Calculated properties

Task: estimate the r²SCAN result for orthorhombic Nb₂Sb₂₄O₄₁ [P222, No. 16].
Answer: average volume per atom 15.5 Å^3/atom

Q: What does r²SCAN give for orthorhombic Tb₄RuTe (terbium ruthenium telluride) [Pnma, No. 62]?
A: The average volume per atom is 26.4 Å^3/atom.

Task: estimate the r²SCAN+rVV10 result for monoclinic ZrSnF₆ (zirconium tin fluoride) [P2/c, No. 13].
Answer: average volume per atom 13.4 Å^3/atom
Measurements on it find a volume of 13.83 Å³/atom (295 K, diffraction).

Q: What does HSE06 give for monoclinic Fe₂Ti₂O₇ (iron titanium oxide) [C2/m, No. 12]?
A: The average volume per atom is 12.2 Å^3/atom.

Task: estimate the r²SCAN result for BaGa2SiSe6 [P1].
Answer: average volume per atom 26.9 Å^3/atom

Task: estimate the r²SCAN result for rhombohedral Mg₄CdTe₅ (magnesium cadmium telluride) [R3m, No. 160].
Answer: average volume per atom 34.1 Å^3/atom

Task: estimate the r²SCAN+U result for orthorhombic Ca₃Cr₂O₇ (calcium chromium oxide) [Cmc2₁, No. 36].
Answer: average volume per atom 11.3 Å^3/atom

Q: What does r²SCANh give for tetragonal AgGaS₂?
A: The average volume per atom is 21.5 Å^3/atom.
In experiments on it, the volume is 21.15 Å³/atom (diffraction).

Task: estimate the r²SCAN+U result for LiGdMo2O8 [I-4].
Answer: average volume per atom 12.4 Å^3/atom

Q: What does r²SCAN give for orthorhombic Tb₂Ni₂In intermetallic [Cmmm, No. 65]?
A: The average volume per atom is 20.3 Å^3/atom.

Task: estimate the r²SCAN result for cubic LaB₆ (lanthanum boride) [Pm3̄m, No. 221].
Answer: average volume per atom 10.2 Å^3/atom
As measured, it has a volume of 10.26 Å³/atom (diffraction).

Q: What does r²SCAN give for hexagonal TmCo₄B (thulium cobalt boride) [P6/mmm, No. 191]?
A: The average volume per atom is 12.0 Å^3/atom.

Task: estimate the r²SCAN+rVV10 result for KPtAg [Imma].
Answer: average volume per atom 20.7 Å^3/atom

Q: What does HSE06 give for Mg3BiSb [P3m1]?
A: The average volume per atom is 26.9 Å^3/atom.

Task: estimate the r²SCAN result for triclinic Li₇TaO₆ (lithium tantalum oxide) [P1, No. 1].
Answer: average volume per atom 8.9 Å^3/atom

Q: What does r²SCAN+rVV10 give for monoclinic Nd₄GaTe₃ (neodymium gallium telluride) [P2/c, No. 13]?
A: The average volume per atom is 31.2 Å^3/atom.

Q: What does HSE06 give for hexagonal NaBeAs (sodium beryllium arsenide) [P6₃/mmc, No. 194]?
A: The average volume per atom is 18.7 Å^3/atom.
In the lab, NaBeAs (P63/mmc) shows a volume of 18.85 Å³/atom (diffraction).

Task: estimate the r²SCAN+rVV10 result for triclinic Ag₄TeS₅ [P1̄, No. 2].
Answer: average volume per atom 21.6 Å^3/atom

Q: What does r²SCAN+rVV10 give for monoclinic Cu₂ZnGeTe₂Se₂ [C2, No. 5]?
A: The average volume per atom is 24.0 Å^3/atom.

Task: estimate the r²SCAN result for orthorhombic Ni₈Ge₂B₃ [Pmmn, No. 59].
Answer: average volume per atom 9.8 Å^3/atom
Experimentally, Ni8Ge2B3 (Pmmn) has a volume of 10.26 Å³/atom (diffraction).

Q: What does r²SCAN+rVV10 give for orthorhombic Nd₄OS₄Cl₂ [Cmc2₁, No. 36]?
A: The average volume per atom is 22.7 Å^3/atom.

Task: estimate the rev-vdW-DF2 result for tetragonal ThRu₂Ge₂ (thorium ruthenium germanide) [I4/mmm, No. 139].
Answer: average volume per atom 18.2 Å^3/atom

Task: estimate the r²SCAN result for shandite-type Ni₃Sn₂S₂ [R3̄m, No. 166].
Answer: average volume per atom 16.4 Å^3/atom
In experiments on it, the volume is 16.19 Å³/atom (diffraction).

Q: What does r²SCAN give for Ca3Ge3V2O12 [Ia-3d]?
A: The average volume per atom is 11.7 Å^3/atom.

Q: What does r²SCAN give for hexagonal Mg₁₄AlBi intermetallic [P6̄m2, No. 187]?
A: The average volume per atom is 22.5 Å^3/atom.

Task: estimate the r²SCAN+rVV10 result for orthorhombic Y₃AuO (yttrium gold oxide) [Pnma, No. 62].
Answer: average volume per atom 21.0 Å^3/atom

Q: What does r²SCAN give for tetragonal Sr₂Rh₇P₆ (strontium rhodium phosphide) [P4̄2₁m, No. 113]?
A: The average volume per atom is 16.9 Å^3/atom.
Measurements on it find a volume of 16.77 Å³/atom (diffraction).

Q: What does r²SCAN give for L12 MnNi3 [Pm-3m]?
A: The average volume per atom is 11.2 Å^3/atom.
As measured, it has a volume of 11.60 Å³/atom (diffraction).

Q: What does r²SCAN give for orthorhombic TmTa₂N₄ (thulium tantalum nitride) [Cmcm, No. 63]?
A: The average volume per atom is 11.5 Å^3/atom.

Task: estimate the r²SCAN+rVV10 result for tetragonal PrMo₂Si₂C [P4/mmm, No. 123].
Answer: average volume per atom 16.1 Å^3/atom
When it is measured, the volume is 16.01 Å³/atom (295 K, diffraction).

Q: What does r²SCAN give for SrCu4Si [P-6m2]?
A: The average volume per atom is 15.9 Å^3/atom.

Task: estimate the r²SCANh result for triclinic Sc₂Ti₂O₇ (scandium titanium oxide) [P1̄, No. 2].
Answer: average volume per atom 11.1 Å^3/atom